formula & symmetry & case & theory & remark & result & measured \\
\hline
KCu$_{2}$TaSe$_{4}$ & No. 6 & neutral argon interstitial defect, 32-site supercell & r²SCAN+rVV10 & - & computed maximum bandgap in the neighbourhood of the Fermi energy 1.875 eV; computed gap between the highest occupied and lowest unoccupied levels 1.875 eV & - \\
Sr$_{2}$PAt & No. 166 & - & HSE06 & - & computed maximum bandgap in the neighbourhood of the Fermi energy 2.224 eV; computed gap between the highest occupied and lowest unoccupied levels 2.224 eV & - \\
Ge$_{4}$S$_{2}$SeTe & No. 160 & neutral sulfur-on-selenium antisite defect, 32-site supercell & r²SCANh & - & computed maximum bandgap in the neighbourhood of the Fermi energy 0.782 eV; computed gap between the highest occupied and lowest unoccupied levels 0.782 eV & - \\
RbScTl$_{2}$I$_{6}$ & No. 146 & neutral iodine-site vacancy (site 2 of 2), 30-site supercell & DSH & - & computed maximum bandgap in the neighbourhood of the Fermi energy 2.197 eV; computed gap between the highest occupied and lowest unoccupied levels 1.165 eV; total spin magnetic moment of the cell 1 μ_B; max. atomic spin moment m$_{s}$ 0.815 μ_B & - \\
perovskite YGaO3 & Pnma & Sc substituting for Y, 1 in 8 & DD-RSH-CAM & - & computed maximum bandgap in the neighbourhood of the Fermi energy 6.929 eV; computed gap between the highest occupied and lowest unoccupied levels 6.929 eV & - \\
V$_{2}$SiO$_{5}$ & No. 141 & - & HISS & - & computed maximum bandgap in the neighbourhood of the Fermi energy 3.660 eV; computed gap between the highest occupied and lowest unoccupied levels 3.660 eV; max. atomic spin moment m$_{s}$ 1.686 μ_B & - \\
rhombohedral Bi2Se3 & R-3m & - & HSE06 & - & computed maximum bandgap in the neighbourhood of the Fermi energy 0.803 eV; computed gap between the highest occupied and lowest unoccupied levels 0.803 eV & band gap = 0.3 eV (quintuple-layer structure, ARPES) \\
KMgAuSe$_{2}$ & No. 13 & neutral potassium-site vacancy, 30-site supercell & HSE06 & - & computed maximum bandgap in the neighbourhood of the Fermi energy 3.044 eV; computed gap between the highest occupied and lowest unoccupied levels 0.000 eV & - \\
Ca$_{2}$Ga$_{2}$O$_{5}$ & No. 46 & aluminum at the gallium position (6-fold site), 1/8 substitution & r²SCAN+rVV10 & - & computed maximum bandgap in the neighbourhood of the Fermi energy 3.220 eV; computed gap between the highest occupied and lowest unoccupied levels 3.220 eV & - \\
Bi$_{3}$SbS$_{3}$Te$_{3}$ & No. 8 & phosphorus at the sulfur position (next to 3 Bi), 1/9 substitution & TASK & doubtful: the moment doesn't fit the electron count, so bands are partly filled on this k-mesh & computed maximum bandgap in the neighbourhood of the Fermi energy 0.607 eV; computed gap between the highest occupied and lowest unoccupied levels 0.000 eV & - \\
Na$_{2}$ScAgCl$_{6}$ & No. 146 & neutral chlorine-site vacancy (site 1 of 2), 30-site supercell & HSE06 & doubtful: the run may have ended in a false, metastable or unconverged electronic or spin state & computed maximum bandgap in the neighbourhood of the Fermi energy 4.219 eV; computed gap between the highest occupied and lowest unoccupied levels 0.000 eV; max. atomic spin moment m$_{s}$ 0.324 μ_B & - \\
K$_{2}$MnSe$_{2}$ & No. 72 & - & HISS & not the ground state & computed maximum bandgap in the neighbourhood of the Fermi energy 3.037 eV; computed gap between the highest occupied and lowest unoccupied levels 3.037 eV; max. atomic spin moment m$_{s}$ 4.564 μ_B & - \\
magnesium tetraboride & No. 62 & copper at the magnesium position, 1/8 substitution & HSE06 & - & computed maximum bandgap in the neighbourhood of the Fermi energy 0.392 eV; computed gap between the highest occupied and lowest unoccupied levels 0.000 eV & - \\
MgCu$_{2}$P$_{2}$O$_{8}$ & No. 1 & neutral phosphorus interstitial, 26-site supercell & r²SCANh & doubtful: the moment doesn't fit the electron count, so bands are partly filled on this k-mesh & computed maximum bandgap in the neighbourhood of the Fermi energy 2.050 eV; computed gap between the highest occupied and lowest unoccupied levels 0.000 eV; total spin magnetic moment of the cell 1.5 μ_B; max. atomic spin moment m$_{s}$ 0.582 μ_B & - \\
Cd3Se2Te & Fdd2 & - & HISS & - & computed maximum bandgap in the neighbourhood of the Fermi energy 1.749 eV; computed gap between the highest occupied and lowest unoccupied levels 1.749 eV & - \\
vacancy-ordered double perovskite rubidium hexachlorozirconate & No. 225 & neutral hydrogen interstitial defect, 36-site supercell & mBEEF & - & computed maximum bandgap in the neighbourhood of the Fermi energy 3.878 eV; computed gap between the highest occupied and lowest unoccupied levels 0.000 eV & - \\
GeSb$_{4}$S$_{7}$ & No. 11 & - & DD-RSH-CAM & - & computed maximum bandgap in the neighbourhood of the Fermi energy 1.604 eV; computed gap between the highest occupied and lowest unoccupied levels 1.604 eV & - \\
CsAu$_{3}$S$_{2}$ & No. 164 & chlorine at the sulfur position, 1/12 substitution & LDA & - & computed maximum bandgap in the neighbourhood of the Fermi energy 1.836 eV; computed gap between the highest occupied and lowest unoccupied levels 0.054 eV & - \\
ordered Sr0.5Ca0.5Y2S4 & R3m & neutral antisite strontium on the yttrium sublattice (6-fold site), 28 atoms per supercell & HSE06 & - & computed maximum bandgap in the neighbourhood of the Fermi energy 3.276 eV; computed gap between the highest occupied and lowest unoccupied levels 0.000 eV; total spin magnetic moment of the cell 1 μ_B; max. atomic spin moment m$_{s}$ 0.141 μ_B & - \\
Y$_{2}$ScAlO$_{6}$ & No. 148 & lead at the scandium position, 1/4 substitution & revM11 & doubtful & computed maximum bandgap in the neighbourhood of the Fermi energy 6.167 eV & - \\
SrZrGeO$_{5}$ & No. 15 & neutral strontium-site vacancy, 32-site supercell & r²SCAN & - & computed maximum bandgap in the neighbourhood of the Fermi energy 3.649 eV; computed gap between the highest occupied and lowest unoccupied levels 0.996 eV & - \\
Hf2ZrTiS8 & P3m1 & - & HISS & - & computed maximum bandgap in the neighbourhood of the Fermi energy 1.604 eV; computed gap between the highest occupied and lowest unoccupied levels 1.604 eV & - \\
Cs$_{2}$SeS$_{2}$ & No. 36 & - & HSE06 & - & computed maximum bandgap in the neighbourhood of the Fermi energy 2.193 eV; computed gap between the highest occupied and lowest unoccupied levels 2.193 eV & - \\
AgGa$_{2}$S$_{3}$I & No. 8 & selenium at the sulfur position (next to 2 Ag and 2 Ga), 1/15 substitution & HSE06 & - & computed maximum bandgap in the neighbourhood of the Fermi energy 2.030 eV; computed gap between the highest occupied and lowest unoccupied levels 2.030 eV & - \\
Ga4AsSb3 & P-4m2 & neutral Sb-on-As antisite, 32-atom cell & B3PW91 & - & computed maximum bandgap in the neighbourhood of the Fermi energy 0.965 eV; computed gap between the highest occupied and lowest unoccupied levels 0.965 eV & undoped GaAs0.25Sb0.75 (alloy, F-43m): band gap = 0.68 eV (polycrystal, 300 K, optical) \\
In$_{2}$Al$_{2}$P$_{3}$As & No. 42 & neutral indium interstitial, 32-site supercell & HSE06 & doubtful & computed maximum bandgap in the neighbourhood of the Fermi energy 0.554 eV & - \\
K2LiAs & Cmcm & neutral K vacancy, 32-atom cell & r²SCAN & doubtful: the moment doesn't fit the electron count, so bands are partly filled on this k-mesh & computed maximum bandgap in the neighbourhood of the Fermi energy 1.089 eV; computed gap between the highest occupied and lowest unoccupied levels 0.000 eV & - \\
TaMo3ReS10 & - & substitutional tungsten on the molybdenum site (site 3 of 3) in a sheet, 1 of 6 replaced & HISS & - & computed maximum bandgap in the neighbourhood of the Fermi energy 1.243 eV; computed gap between the highest occupied and lowest unoccupied levels 1.243 eV & - \\
Pb3SnSe2Te2 & R3m & neutral Te-on-Se antisite (next to 6 Pb), 32-atom cell & DD-RSH-CAM & - & computed maximum bandgap in the neighbourhood of the Fermi energy 0.455 eV; computed gap between the highest occupied and lowest unoccupied levels 0.455 eV & - \\
lanthanum diselenide & No. 14 & - & HSE06 & - & computed maximum bandgap in the neighbourhood of the Fermi energy 0.794 eV; computed gap between the highest occupied and lowest unoccupied levels 0.794 eV & LaSe2 (P21/c): band gap = 1.06 eV (film, optical transmission) \\
BiN9 & P-1 & - & DD-PBE0 & - & computed maximum bandgap in the neighbourhood of the Fermi energy 3.631 eV; computed gap between the highest occupied and lowest unoccupied levels 3.631 eV & - \\
Ba$_{2}$SiSSe$_{3}$ & No. 11 & - & PBE0-1/3 & - & computed maximum bandgap in the neighbourhood of the Fermi energy 4.726 eV; computed gap between the highest occupied and lowest unoccupied levels 4.726 eV & - \\